At the DFT (PBEsol) level, CSi<sub>2</sub>O<sub>6</sub> (space group C222, orthorhombic) (remark: doubtful) shows a hole mass (harmonic mean over directions) of 2.215 m_e. At the PET-MAD-S 1.6 (machine-learned potential) level, W2Re (space group Fmmm) shows a volume of 15.5 Å³ per atom. According to DFT (r2SCAN), KSb2 (space group C2/m) has a calculated smallest direct gap of 0.938 eV. At the MACE-MPA-0 (machine-learned potential) level, Cr6CdGe (space group Pm-3) (-1.6% biaxial strain in the (001) plane) shows an energy relative to the unstrained cell of 6.967 meV/atom and a mean in-plane stress, positive in tension of -5.783 GPa. According to vdW-DF-C09, wurtzite InAs (space group P63mc) has a calculated band gap of 0.00 eV. As measured, InAs (wurtzite, P63mc) has a band gap of 0.44 eV (nanostructure, 300 K, polarized photocurrent spectroscopy). According to GW (G₀W₀@PBE), ordered W<sub>0.5</sub>Mo<sub>0.5</sub>Te<sub>2</sub> (space group P-6m2, hexagonal) has a calculated smallest direct gap of 1.286 eV. At the DFT (LDA) level, InBN2 (space group P3m1) (on the lattice of GaBN2) shows a mean electron mass of 0.33 electron masses. At the DFT (PBE) level, a two-dimensional (2D) nanosheet of ordered SnS<sub>1.8</sub>Se<sub>0.2</sub> (remark: doubtful) shows an ionization potential of 6.38 eV. At the DFT (PBEsol) level, SnHfGeSiSe<sub>8</sub> (space group P2, monoclinic) shows a density of 6.195 g/cm³, a mean distance to the nearest neighbour of 2.430 Å, a lattice constant a of 6.098 Å, a lattice constant b of 14.70 Å, a lattice constant c of 6.157 Å and a β of the conventional cell of 91.12 °. At the SevenNet-l3i5 (machine-learned potential) level, Cd<sub>2</sub>SrF<sub>6</sub> (space group P-3m1, trigonal) shows a shear modulus (Hill average) of 26.49 GPa, a Young's modulus (Hill average) of 72.00 GPa, an elastic constant C11 of 114.4 GPa, an elastic constant C12 of 65.86 GPa, an elastic constant C13 of 71.11 GPa and an elastic constant C33 of 122.1 GPa. According to DFT (r2SCAN), Co<sub>6</sub>TiTa (space group P-6m2, hexagonal) has a volume of 11.5 Å³ per atom. At the DFT (r2SCAN) level, alpha-Ti (space group P63/mmc) (+1.5% uniaxial strain along [1-100]) (remark: doubtful) shows a mean Fermi velocity of 2.938 10⁵ m/s.